Simulation summary

Formula  Space group  Method  V/N [Å3/atom]  experiment
NdPt5  P6/mmm, no. 191  r2SCAN meta-GGA  18  volume 18.12 Å³/atom (diffraction)
Y2CoRuSi2  P-4m2, no. 115  r2SCAN meta-GGA  18  -
Cs2Mg(SeO3)2  R-3m  r2SCAN meta-GGA  18  -
MgCr2Ir3  P4/mmm, no. 123  r2SCAN meta-GGA  14  -
FeNiIr2  I4/mmm, no. 139  r2SCAN meta-GGA  13  -
Mg6IrZn12  R-3, no. 148  r2SCAN meta-GGA  16  -
CaSbO3  R3, no. 146  r2SCAN meta-GGA  14  -
Ca3SbP  P21/c, no. 14  r2SCAN+rVV10  28  -
TaV2  P63/mmc  r2SCAN meta-GGA  15  TaV2 (Fd-3m): volume 15.29 Å³/atom (diffraction)
Rb2HgZrCl6  R-3, no. 148  r2SCAN+rVV10  32  -
EuNiGe3  I4mm, no. 107  r2SCAN meta-GGA  18  -
Mg2AgGa2Al2  C2/m, no. 12  r2SCAN meta-GGA  19  -
HfTiIr2  P4/mmm, no. 123  r2SCAN meta-GGA  16  -
Heusler YPd2Sb  -  r2SCAN meta-GGA  19  -
TiRhZnIn  F-43m, no. 216  r2SCAN meta-GGA  16  -
Nb2Fe3Sn  P63/mmc  r2SCAN meta-GGA  15  -
LiTlBaCl4  P21/m, no. 11  r2SCAN+rVV10  28  -
TiNb2V2B6  Cmmm, no. 65  r2SCAN meta-GGA  10  -
LaCo3B  Imma, no. 74  r2SCAN meta-GGA  15  -
NaAgAu2Br6  P1, no. 1  r2SCAN+rVV10  29  -
Sr3Mg6In5  Immm  r2SCAN meta-GGA  27  -
Ca2AsP  P-6m2, no. 187  r2SCAN+rVV10  25  -
RbCu3F6  C2, no. 5  r2SCAN meta-GGA  14  -
Mg2Ru5SiB2  P4/mbm, no. 127  r2SCAN meta-GGA  12  -